Within PET-OMat-S (machine-learned potential), AlGeSc [I4/mmm] is found to have a volume per atom of 18.2 Å³ per atom.
monteponite (cadmium oxide) (biaxially strained by -1.6% in the (001) plane) was studied in HSE06, where its volume per atom equals 12.8 Å³ per atom. As measured, unstrained CdO (Fm-3m) has a volume of 12.95 Å³/atom (diffraction).
Within MACE-MPA-0+D3(BJ) (machine-learned potential), CdHgZn3S3Te2 [Cm] is found to have a volume per atom of 24.8 Å³ per atom.
B2 InY was studied in HSE06, where its volume per atom equals 26.5 Å³ per atom. When it is measured, the volume is 27.65 Å³/atom (diffraction).
Within MS2, L10 IrTa is found to have a volume per atom of 15.6 Å³ per atom. Experiment gives IrTa (Pmma) a volume of 15.47 Å³/atom (diffraction).
Cd3Se4Sn [I-42m] ([100] axis strained uniaxially by -2%) was studied in r2SCAN, where its volume per atom equals 31.0 Å³ per atom.
Within SG4, Al3InP3Sb [Pmm2] is found to have a volume per atom of 23.4 Å³ per atom.
Within SevenNet-0 (machine-learned potential), Heusler AlCo2Ta (biaxially strained by -1.5% in the (001) plane) is found to have a volume per atom of 13.2 Å³ per atom.
Within BEEF-vdW, tetraarsenic triselenide [R-3m] is found to have a volume per atom of 24.7 Å³ per atom.
Within PBEsol, CdSe2TeZn2 [P3m1] is found to have a volume per atom of 26.1 Å³ per atom.
HfZnGa2 [P4/mmm] was studied in MACE-MPA-0 (machine-learned potential), where its volume per atom equals 16.6 Å³ per atom.
Within PBEsol, Co2NiAl3 [C2/m] (-1.5% biaxial strain in the (001) plane) is found to have a volume per atom of 11.6 Å³ per atom.
Within PET-OMAD-S (machine-learned potential), Cu2Mg3Tl [P4/mmm] is found to have a volume per atom of 17.9 Å³ per atom.
chalcopyrite ZnSnAs2 [I-42d] (+1% biaxial strain in the (001) plane) was studied in optPBE-vdW, where its volume per atom equals 27.0 Å³ per atom. Experimentally, unstrained ZnSnAs2 (I-42d) has a volume of 25.04 Å³/atom (diffraction).
trigonal barium disilicide was studied in MACE-MPA-0 (machine-learned potential), where its volume per atom equals 25.7 Å³ per atom. When it is measured, the volume is 25.20 Å³/atom (diffraction).
Within r2SCAN, PPd5Zn [P4/mmm] is found to have a volume per atom of 14.7 Å³ per atom.
BiCsN [C2/m] was studied in r²SCAN+SOC, where its volume per atom equals 37.7 Å³ per atom.
Within LDA, S4Se2Sn3 [C2/m] ([010] axis strained uniaxially by -3%) is found to have a volume per atom of 22.4 Å³ per atom.
Within N12, Ge2InSrZn [Imm2] is found to have a volume per atom of 22.3 Å³ per atom.
CuHf3Rh2 [P4/mmm] was studied in MS-PBEl, where its volume per atom equals 16.9 Å³ per atom.
KBaBiWO6 [F-43m] was studied in r2SCAN, where its volume per atom equals 15.4 Å³ per atom.
ZrSnSSe3 [P3m1] (at 0.5 GPa) was studied in r²SCAN+D3(BJ), where its volume per atom equals 24.8 Å³ per atom.
Within HSE06, Cu2MnOSe3Sn [Cm] is found to have a volume per atom of 20.8 Å³ per atom.
Within PBEsol+D4+SOC, AsB4PSb2 [Pmm2] is found to have a volume per atom of 14.8 Å³ per atom.
As4Ga6PSb [P3m1] was studied in PET-OMat-S (machine-learned potential), where its volume per atom equals 24.3 Å³ per atom.
Within PBEsol, AlGaY6Zn4 [C2/m] is found to have a volume per atom of 22.0 Å³ per atom.
Within SCAN+rVV10, LiNaSe2Zn [P3m1] is found to have a volume per atom of 20.4 Å³ per atom.
Within PET-OMAD-S (machine-learned potential), TiW3 [Fm-3m] is found to have a volume per atom of 15.5 Å³ per atom.
Within r2SCAN, HfS [I41md] (-1% biaxial strain in the (001) plane) is found to have a volume per atom of 16.9 Å³ per atom.
Within PET-OMAD-S+D3(BJ) (machine-learned potential), In2SSe2 [Cm] is found to have a volume per atom of 25.9 Å³ per atom.
Within PET-OMat-S+D3(BJ) (machine-learned potential), AlGaN2 [P3m1] (3 + 3 superlattice) is found to have a volume per atom of 11.0 Å³ per atom.
Within r²SCAN+rVV10, CoRhTa10 [I4/mmm] is found to have a volume per atom of 16.8 Å³ per atom.